DFT results

A neutral vacancy on the bismuth sublattice (V$_{Bi}$) (site 2 of 3) in BiSbTe$_2$ in No. 156 (36-atom simulation cell, with respect to the elemental phases) was studied in SevenNet-l3i5+D3(BJ) (machine-learned potential), where its formation energy E$_f$ equals 1.1 eV.
Within SCAN, a two-dimensional crystal of orthorhombic GeSe (layer number N = 1) is found to have an IP of 4.6 eV. In the lab, GeSe (orthorhombic (GeS-type, Pnma)) shows an ionisation energy of 5.47 eV (photoemission).
a wurtzite MgTe(11$\bar{2}$0) slab (thickness t = 6.8 Å) was studied in r2SCAN, where its IP equals 6.0 eV.
K$_2$Pt$_4$Se$_3$S$_3$ in No. 8 was studied in MACE-MPA-0 (machine-learned potential), where its volume equals 25 Å³/atom.
Within GW (G0W0 from PBEsol), TiO2 in I4/mmm is found to have a theoretical band gap of 3.2 eV. In the lab, TiO2 (anatase, I41/amd) shows a band gap of 3.2 eV (bulk).
Within PBEsol, the (110) surface of La2Co3 in Cmce (8.5 Å film) is found to have a surface energy of 1.4 J/m^2.
Within MACE-MPA-0 (machine-learned potential), Al substituting for Mg in MgZrN2 in R-3m (1 in 7) is found to have an energy of substitution of 0.1 eV.
SnGeSi$_6$O$_{16}$ in No. 12 was studied in SevenNet-l3i5 (machine-learned potential), where its isotropic shear modulus μ (Hill approximation) equals 160.3 GPa, its modulus of elasticity (Hill average) equals 398.7 GPa, its highest Gamma-point phonon wavenumber of the calculated cell equals 890.1 cm-1 and its energy of mixing ΔE$_{mix}$ (reference states: GeSi$_3$O$_8$ and SnSi$_3$O$_8$, both in space group C2/m) equals 12.71 meV atom⁻¹.
Within r2SCAN, neutral carbon on the nitrogen site (C$_{N}$) in TiW$_2$CN$_2$ in No. 187 (supercell of 24 atoms) is found to have an average outward displacement of the defect's nearest neighbors of -0.005 Å and a maximum host-atom displacement of 0.012 Å.
The (11-20) surface of In3P2As in P3m1 (8.5 Å film) was studied in r2SCAN+D3(BJ), where its conduction band minimum below the vacuum level equals 3.9 eV.
The (11-20) surface of Hg2SeTe in R3m (9.0 Å film) was studied in PBEsol, where its surface energy equals 0.2 J/m^2.
Within PBEsol, a neutral vacancy on the germanium sublattice (V$_{Ge}$) in Co$_3$NiGeSi$_3$ in No. 146 (supercell of 32 atoms) is found to have an average outward displacement of the defect's nearest neighbors of -0.042 Å and a maximum host-atom displacement of 0.144 Å.